First-principles data

1. Ge4PbSi2Sn [I-4], (001) biaxial strain, ε = +2%: PET-OMat-S (machine-learned potential) cell volume per atom 26.7 Å³ per atom
2. NbTaTe4 [P-6m2]: rev-vdW-DF2 cell volume per atom 26.9 Å³ per atom
3. Hg3MgTe6Zn2 [P3m1]: PET-OMat-S (machine-learned potential) cell volume per atom 34.1 Å³ per atom
4. GeN4SiZn2 [Pc], (100) biaxial strain, ε = +0.5%: PET-OMat-S (machine-learned potential) cell volume per atom 11.2 Å³ per atom
5. MoO6W [P4cc], (001) biaxial strain, ε = -0.8%: DFT (PBEsol) cell volume per atom 13.3 Å³ per atom
6. magnesioferrite (magnesium ferrite): MACE-MPA-0 (machine-learned potential) (remark: not the ground state) cell volume per atom 11.4 Å³ per atom [measured: volume = 10.43 Å³/atom (diffraction)]
7. HfO6Sr2Ti [I4/m], uniaxial strain ∥ [110]: -1%: MACE-MPA-0 (machine-learned potential) cell volume per atom 13.0 Å³ per atom
8. Ga16Ni7Sc6 [Fm-3m]: DFT (PBE) cell volume per atom 15.4 Å³ per atom